DFT results

Task: estimate the r2SCAN+rVV10 result for ordered SbOI₀.₅Br₀.₅ in Cm, no. 8.
Answer: net spin moment 0.0 μB per atom

Task: estimate the r2SCAN result for CsAuI₄O₁₂ in P1, no. 1.
Answer: volume 18 Å³/atom
When CsAuI4O12 (C2) is measured, the volume is 17.16 Å³/atom (293 K, diffraction).

Q: What does r2SCAN give for Y₂O in I4₁/amd, no. 141?
A: The enthalpy of formation is -2.0 eV/atom.

Task: estimate the PBE result for AgY₂I₂ in P3̄m1, no. 164.
Answer: enthalpy of formation -0.8 eV/atom

Task: estimate the PBEsol, for the best-conducting or the mean polarisation result for Pd₂Sr₂GeP in P6̄m2, no. 187 (wavelength: 633, thickness: 10).
Answer: energy of the first plasmon for the polarisation of highest conductivity or averaged over polarisations 3.30 eV

Q: What does r2SCAN give for α-Na3PO4 in P-421c?
A: The net spin moment is 0.0 μB per atom.

Task: estimate the r2SCAN result for ScNiP in P-6m2.
Answer: net spin moment 0.0 μB per atom

Task: estimate the r2SCAN, from the Fermi surface result for PtPdTe₃ in R3̄m, no. 166.
Answer: mean plasma frequency 4.10 eV

Q: What does PBE give for Au₃Sr₂Ge₅ in Ibam, no. 72?
A: The enthalpy of formation is -0.5 eV/atom.

Q: What does r2SCAN+rVV10 give for MgAl3Te4I in P-3m1?
A: The net spin moment is 0.0 μB per atom.

Q: What does HSE06 give for TiSe3 in Pmmn?
A: The HSE06 band gap is 0.44 eV.

Task: estimate the rev-vdW-DF2 result for rhenium ditelluride in P1̄, no. 2.
Answer: volumetric mass density 9.52 g/cm3
Experimentally, ReTe2 (orthorhombic, Pbca) has a density of 9.712 g/cm³ (calculated from lattice constants).

Q: What does HSE06 give for CsYTe₂O₆ in P2₁/c, no. 14?
A: The computed band gap is 4.7 eV.

Task: estimate the r2SCAN result for ThSbN in I4/mmm, no. 139.
Answer: volumetric mass density 8.62 g/cm3, energy relative to competing phases 0 meV per atom, cohesive energy 5.89 eV/atom and DOS(EF) 0.18 per eV per atom

Q: What does Boltzmann equation in PET-MAD (on a structure that the potential relaxed and DFT didn't) give for hafnium dioxide in Pbcn, no. 60 (temperature: 300)?
A: The MFP below which phonons contribute 50% of κ_lat at 300 K (ML potential, BTE) is 33.6 nm.

Task: estimate the G0W0@r2SCAN result for RbB₅C in Pmc2₁, no. 26.
Answer: minimum over k of Ec(k) − Ev(k) in r2SCAN-based G0W0 2.31 eV and ΔEg (direct minus fundamental, G0W0 from r²SCAN) 0.00 eV